With r²SCAN, we obtain for rhombohedral GdNi3 (R-3m) a magnetic moment of 1.64 μB/atom. Experiment gives GdNi3 (R-3m) a saturation moment per atom of 1.637 μB.
With r2SCAN+rVV10, we obtain for monoclinic Ga7As3O18 (P2/m) a magnetic moment of 0.00 μB/atom.
Calculations on tetragonal ThSn2GeO8 (I-42m) with r²SCAN yield a magnetic moment of 0.00 μB/atom.
Calculations on orthorhombic TaSeBr (Pmn21) with vdW-DF-cx yield a magnetic moment of 0.00 μB/atom.
Calculations on CdHfO3 (R-3) with r²SCAN yield a magnetic moment of 0.00 μB/atom.
With r2SCAN+rVV10, we obtain for tetragonal ordered Mg0.5Hg0.25Zn0.25Te (I-42m) a magnetic moment of 0.00 μB/atom.
Calculations on triclinic Cu6PtO8 (P-1) with r²SCAN yield a magnetic moment of 0.00 μB/atom.
With r2SCAN+rVV10, we obtain for rhombohedral ordered Sn0.125Ge0.875Te (R3m) a magnetic moment of 0.00 μB/atom.
Calculations on Bi10MnTe7 (P3m1) with r2SCAN+rVV10 (remark: the magnetic order is undecided) yield a magnetic moment of 0.28 μB/atom.
Calculations on rhombohedral Ti7In2B12 (R-3m) with r²SCAN yield a magnetic moment of 0.00 μB/atom.
With r2SCANh, we obtain for cubic TlCuMg24Cd6S32 (P-43m) a magnetic moment of 0.00 μB/atom.
With HSE06+D3, we obtain for tetragonal NiInSb2 (I-42d) a magnetic moment of 0.00 μB/atom.
Calculations on tetragonal Ru3Nb5O16 (P-421m) with r²SCAN (remark: the magnetic order is undecided) yield a magnetic moment of 0.04 μB/atom.
Calculations on trigonal NiTc2O8 (P-3m1) with r2SCAN+U+rVV10 (remark: the magnetic order is undecided) yield a magnetic moment of 0.18 μB/atom.
Calculations on monoclinic Ac2CoHfO6 (P21/c) with r2SCAN+U yield a magnetic moment of 0.00 μB/atom.
Calculations on trigonal Hf8Cd2Al2N5 (P3m1) with r²SCAN yield a magnetic moment of 0.00 μB/atom.